crystal & symmetry & system & observed & method & remark & result \\
\hline
wolframite-type MgMoO₄ & - & Zr-on-Mg substitution, 1 in every 4 substituted & MgMoO4 (C2/m): optical gap = 4.97 eV (the energy at which the edge's Urbach tails converge, from 100 to 500 K, by optical absorption, on a single crystal) & r2SCAN+D3(BJ) & - & computed widest gap near the Fermi level 2.435 eV; computed gap between filled and empty levels 0.061 eV \\
CaWO₄ & I4₁/amd, #141 & N-on-O substitution, 1 in every 24 substituted & - & HSE06 & - & computed widest gap near the Fermi level 2.809 eV; computed gap between filled and empty levels 2.233 eV; net spin moment of the cell 1 μB \\
Zr₂N₂O & Immm, #71 & vanadium-on-Zr substitution, (100) biaxial strain ε_∥ = +3% (ordered-cell indexing), 10% V & - & GW (G₀W₀@r2SCAN) & doubtful & computed widest gap near the Fermi level 1.464 eV \\
Cd₂HgZnTe₄ & P-42m, #111 & Mn-on-Zn substitution, 1 in every 4 substituted & - & PBEsol & - & computed widest gap near the Fermi level 0.248 eV; computed gap between filled and empty levels 0.248 eV \\
LiLa₂FeO₆ & R-3, #148 & P-on-Li substitution, 1 in every 4 substituted & - & mBEEF & not the ground state & computed widest gap near the Fermi level 0.956 eV; computed gap between filled and empty levels 0.335 eV \\
rhombohedral perovskite LaGaO₃ & - & Ge-on-Ga substitution, 1 in every 6 substituted & undoped LaGaO3 (Pnma): band gap = 4.4 eV & PBEsol & - & computed widest gap near the Fermi level 2.624 eV; computed gap between filled and empty levels 0.000 eV \\
tetragonal SrTiO₃ & - & In-on-Sr substitution, 1 in every 8 substituted & undoped SrTiO3 (perovskite, I4/mcm): band gap = 3.22 eV (single crystal, 8 K, photoluminescence) & DD-r2SCANH & doubtful: the cell's symmetry or starting geometry may have kept it from a lower structure & computed widest gap near the Fermi level 3.666 eV; computed gap between filled and empty levels 0.000 eV; net spin moment of the cell 0.250 μB; largest spin moment on one atom 0.028 μB \\
NaLi₂MoF₆ & R-3, #148 & O-on-F substitution, 1 in every 24 substituted & - & HSE06 & - & computed widest gap near the Fermi level 2.370 eV; computed gap between filled and empty levels 2.370 eV; net spin moment of the cell 11 μB; largest spin moment on one atom 2.003 μB \\
Mg₂ZnN₂ & C2/m, #12 & - & - & r2SCAN0 & - & computed widest gap near the Fermi level 2.643 eV; computed gap between filled and empty levels 2.643 eV \\
Mg₂MnO₃ & Immm, #71 & - & - & PBEsol & doubtful: it relaxed to a cell whose proportions differ from the given one's by over 8% & computed widest gap near the Fermi level 1.343 eV; computed gap between filled and empty levels 1.343 eV \\
Ag2CdSnS4 & Pmn21 & Pb substituting for Ag, 1 in 8 & - & PBEsol & - & computed widest gap near the Fermi level 0.452 eV; computed gap between filled and empty levels 0.000 eV \\
InAl₃P₄ & P-4m2, #115 & neutral In-site vacancy, periodic cell with 64 atoms & - & HSE06 & - & computed widest gap near the Fermi level 0.930 eV; net spin moment of the cell 1 μB; largest spin moment on one atom 0.093 μB \\
ZnSiO3 & Ibam & As substituting for Si, 1 in 8 & - & PBEsol & doubtful & computed widest gap near the Fermi level 1.769 eV \\
Ga₃AlN₄ & I-42m, #121 & - & Al0.25Ga0.75N (alloy, amorphous): optical gap = 4.1 eV (film, from transmission cutoff near 300 nm, UV-visible transmission) & PBEsol & - & computed widest gap near the Fermi level 2.277 eV; computed gap between filled and empty levels 2.277 eV \\
CdHgSeTe & P-4m2, #115 & I-on-Te substitution (next to 4 Hg), 1 in every 8 substituted & - & HSE06 & - & computed widest gap near the Fermi level 0.443 eV; computed gap between filled and empty levels 0.000 eV \\
Cd₅ZnS₂Te₄ & P1, #1 & P-on-Te substitution (site 3 of 4), 1 in every 8 substituted & - & optB88-vdW & - & computed widest gap near the Fermi level 0.533 eV; computed gap between filled and empty levels 0.000 eV \\
Ba₂LuInSe₅ & P2₁, #4 & neutral In-site vacancy, periodic cell with 36 atoms & - & HISS & doubtful & computed widest gap near the Fermi level 1.540 eV \\
LiTl₄F₅ & I4/m, #87 & Cl-on-F substitution (2-fold site), 1 in every 15 substituted & - & HSE06 & - & computed widest gap near the Fermi level 3.063 eV; computed gap between filled and empty levels 3.063 eV \\
InAl₅P₃Sb₃ & P3m1, #156 & - & - & TPSSh & - & computed widest gap near the Fermi level 0.384 eV; computed gap between filled and empty levels 0.384 eV \\
TaAt₄ & C2/m, #12 & Nb-on-Ta substitution, 12.5% Nb substitution & - & HSE06+D3 & - & computed widest gap near the Fermi level 0.724 eV; computed gap between filled and empty levels 0.724 eV \\
CaPbSn₂O₆ & Amm2, #38 & neutral Pb-on-Sn antisite defect, periodic cell with 30 atoms & - & HSE06 & - & computed widest gap near the Fermi level 2.760 eV; computed gap between filled and empty levels 2.760 eV \\
SiO₂ & I-42d, #122 & Pb-on-Si substitution, 1 in every 16 substituted & undoped SiO2 (α-quartz, P3121): band gap = 8.9 eV & DD-r2SCANH & - & computed widest gap near the Fermi level 7.841 eV; computed gap between filled and empty levels 7.841 eV \\
GeBi₂Te₄ & R-3m, #166 & Co-on-Bi substitution, 1 in every 8 substituted & undoped GeBi2Te4 (R-3m): band gap = 0.2 eV (0 K) & HSE06 & - & computed widest gap near the Fermi level 0.947 eV; computed gap between filled and empty levels 0.947 eV \\
CdZn₃Te₄ & R3m, #160 & - & - & optB88-vdW & - & computed widest gap near the Fermi level 0.860 eV; computed gap between filled and empty levels 0.860 eV \\